Calculated properties

Formula  Space group  Case  Method  Remark  Result  measured
MgTaCo₄Ga₂  P4/mmm  -  r2SCAN  -  volume 12.5 Å³/atom  -
Kr  Fm-3m  under an applied pressure of 4 GPa  LDA  -  mean electron effective mass 0.33 m_e  Kr (solid, Fm-3m) at ambient pressure: electron mass 0.5 m_e (from Wannier series of methyl iodide impurity, impurity absorption spectra)
ordered In₀.₂₅Al₀.₇₅As₀.₂₅Sb₀.₇₅  Pmm2  -  MACE-MPA-0 (machine-learned potential)  -  formation energy -0.20 eV/atom  -
Li2MgGeS4  I-4  -  mBEEF  doubtful: it includes the strain energy of another functional's geometry  formation energy -1.22 eV/atom  -
MoAs₂  C2/m  +2% isotropic strain within the (010) plane  r2SCAN-L  -  density of states within about 0.2 eV of the Fermi level 0.376 states/eV per atom  -
HfZrVTe₆  Cm  -  PET-OMat-S (machine-learned potential)  doubtful: it includes the strain energy of another functional's geometry  formation energy -0.66 eV/atom  -
MnPd₁₁  Immm  FM ordering  PBEsol  -  density of states within about 0.4 eV of the Fermi level 1.456 states/eV per atom; spin polarisation near the Fermi level 9.02 %; largest spin moment on one atom 3.880 μB  -
CdGa₂O₄  R3m  -  r2SCAN  -  formation energy -1.83 eV/atom  CdGa2O4 (Fd-3m): formation enthalpy -1356 kJ/mol (298 K, Kubaschewski's thermochemical tables)
Sc₄P₂Se₃  C2/m  -  HSE06  -  calculated band gap 1.13 eV  -
ErCoC  P4₂/mmc  -1.6% axial strain in the [100] direction  MACE-MPA-0 (machine-learned potential)  -  energy relative to the unstrained cell 4.080 meV/atom; uniaxial stress, positive in tension -5.686 GPa  -
HfFe₆Ir  P4/mmm  same cell size and shape as VFe₆Ir  OFR2  -  density of states within about 0.2 eV of the Fermi level 0.668 states/eV per atom; spin polarisation near the Fermi level 2.89 %; largest spin moment on one atom 2.563 μB  -
Ni₃AgCu₂  P3m1  -  r2SCAN  -  net magnetic moment 0.28 μB/atom  -
PtNi₃SiGe  P-6m2  same cell size and shape as CoNi₃SiGe  LDA  -  density of states within about 0.2 eV of the Fermi level 0.484 states/eV per atom  -
ErOF  R-3m  -  HSE06+D3(BJ)  -  calculated band gap 5.99 eV  -
ordered CsAl₀.₅Ga₀.₅C₂O₆  P-1  -  rMS-RPBEl  doubtful  hole mass (harmonic mean over directions) 5.646 m_e  -
Au₃Cu₂  P-3m1  -  PBEsol  -  density of states within about 0.2 eV of the Fermi level 0.327 states/eV per atom  -
Ru6Pd5Ni  Immm  -  r2SCAN  -  density of states within about 0.4 eV of the Fermi level 1.361 states/eV per atom  -
HfZr₂PtSe₈  P2/m  -  SCAN  doubtful: it includes the strain energy of another functional's geometry  formation energy -1.22 eV/atom  -
Ta₂MnPd₉  I4/mmm  ordered, space group I4/mmm, 67% unlike pairs  r2SCAN  not the ground state  net magnetic moment 0.42 μB/atom  -
W2MoCrN4  P-6m2  -  r2SCAN  -  volume 9.6 Å³/atom  -
LaAuO₂  Pnnm  +1% isotropic strain within the (010) plane  CHGNet 0.3.0 (machine-learned potential)  -  volume 18.3 Å³/atom  -
Bi₂LaGaO₆  R3  -  HSE06  -  density 7.986 g/cm³; mean distance to the nearest neighbour 2.109 Å; lattice constant a 5.929 Å; lattice constant c 14.80 Å; mean distance from the Ga site to its 6 nearest neighbours 2.056 Å  -
IrTi7  I4/mmm  -  SevenNet-l3i5 (machine-learned potential)  doubtful: it relaxed to a cell whose proportions differ from the given one's by over 8%  formation energy -0.26 eV/atom  -
Co₂B  I4/mcm  under an applied pressure of 7.5 GPa  HSE06  -  volume 8.4 Å³/atom  Co2B (I4/mcm) at ambient pressure: volume 8.85 Å³/atom (diffraction)